First-principles data

[PET-OMAD-S+D3(BJ) (machine-learned potential)] In6PAs4Sb (Pm, #6), ε_biax = +1% in the (001) plane: strain energy per atom = 1.933 meV per atom, direction-averaged in-plane stress σip (positive for tension) = 1.086 GPa
[PBEsol] monoclinic HfO2 (P21/c): theoretical Eg (direct) = 4.074 eV [experimental value: smallest direct gap = 5.61 eV (monoclinic, powder, 300 K, diffuse reflectance)]
[PBEsol] HfZrTi2Si4 (Pm), +1% biaxial strain in the (010) plane: DOS near EF (about ±0.2 eV) = 0.305 states/eV per atom, strain energy per atom = 2.700 meV per atom, direction-averaged in-plane stress σip (positive for tension) = 2.733 GPa
[PBEsol] W8CoPtSi2 (tungsten cobalt platinum silicide) (P422, #89): volume per atom = 14.6 Å³/atom
[PBE] La2FeNiGa4 intermetallic (Amm2, #38), ε_biax = +2.4% in the (001) plane: DOS near EF (about ±0.2 eV) = 0.735 states/eV per atom, spin polarization P close to the Fermi level = -2.70 %, largest local magnetic moment (spin contribution) = 2.105 Bohr magnetons, strain energy per atom = 8.978 meV per atom, direction-averaged in-plane stress σip (positive for tension) = 3.021 GPa
[LDA+U] cubic Ag2O (remark: without LO-TO splitting): ω_max(Γ) = 599 cm-1 [experimental value: highest zone-centre phonon = 540 cm⁻¹ (powder, 300 K, far-infrared absorption)]
[vdW-DF2] Ga5P3As2 (R3m), -4.5% uniaxial strain along [1-100], other dimensions held: hole effective mass (harmonic mean over directions) = 0.161 m_0
[PBEsol] MnFePtNi5 intermetallic (P4/mmm, #123), ε_biax = -3% in the (100) plane: c-axis lattice parameter = 6.890 Å, D_calc = 11.20 g/cc, average nearest-neighbor distance ⟨dNN⟩ = 2.430 Å, minimum first-shell distance around Mn = 2.423 Å, longest Mn bond length in the first coordination shell = 2.542 Å, perpendicular strain ε⊥ along the (100) normal = 3.348 %
[rigid-ion Morse (force field)] rutile SnO2 (P42/mnm, #136): wavenumber of the lowest-lying optical phonon at the Brillouin zone centre (negative if imaginary) = 171.3 cm-1
[PBE] Fe4CoNi intermetallic (Amm2, #38): longest Co bond length in the first coordination shell = 2.901 Å
[RPBE] Mg2TiSiO6 (R3, #146) (remark: doubtful: it includes the strain energy of another functional's geometry): enthalpy of formation = -2.57 eV atom⁻¹
[r2SCAN] HfCoPtSi2 (hafnium cobalt platinum silicide) (Cmme, #67): volume per atom = 14.5 Å³/atom
[PET-MAD-S 1.6+D3(BJ) (machine-learned potential)] YGaAlN3 (yttrium gallium aluminum nitride) (Cm, #8): bulk elastic modulus = 172 GPa
[PET-OMat-S (machine-learned potential)] CuSi2 (copper silicide) (I4/mcm, #140): enthalpy of formation = 0.25 eV atom⁻¹
[PET-MAD-S 1.6 (machine-learned potential)] PbSi5Ge6 (P3m1): elastic stiffness coefficient c44 = 34.31 GPa, Poisson's ratio (Voigt–Reuss–Hill average) = 0.264, polycrystalline longitudinal sound velocity = 5.067 km/s, transverse wave speed cT in a polycrystalline solid = 2.869 km/s, Debye temperature from elastic constants = 334.3 K
[LDA] Ag2In (Pmm2): DOS near EF (about ±0.4 eV) = 0.302 states/eV per atom
[PET-OMat-S (machine-learned potential)] IrCo intermetallic (Pm, #6), ε_biax = -3% in the (010) plane: strain energy per atom = 36.43 meV per atom, direction-averaged in-plane stress σip (positive for tension) = -16.11 GPa
[SCAN] BaPbZr2O6 (Amm2), at 3 GPa (remark: doubtful): conduction-band effective mass = 0.99 m_0
[CHGNet 0.3.0 (machine-learned potential)] MnCoPd3Ni3 intermetallic (P-4m2, #115), ε_biax = -1% in the (001) plane: volume per atom = 12.9 Å³/atom
[PET-OMat-S (machine-learned potential)] Ru2Co3Ni3 intermetallic (P-4m2, #115): wavenumber of the lowest-lying optical phonon at the Brillouin zone centre (negative if imaginary) = 133.8 cm-1
[PBE+D3(BJ)] WS3 (tungsten sulfide) (P4/nmm, #129), 3 GPa: dilatation ΔV/V = -8.921 %
[PBE] Ga2SeTe2, two-dimensional structure, lattice parameters set to Sb2SeTe2 values: theoretical Eg = 0.00 eV
[TASK] K2NiO2 (potassium nickel oxide) (I4/mmm, #139), ε_biax = -1.2% in the (001) plane: largest local magnetic moment (spin contribution) = 1.431 Bohr magnetons
[r2SCAN] AgCuAl intermetallic (I4mm, #107): DOS near EF (about ±0.2 eV) = 0.215 states/eV per atom, average vF = 11.52 10⁵ m/s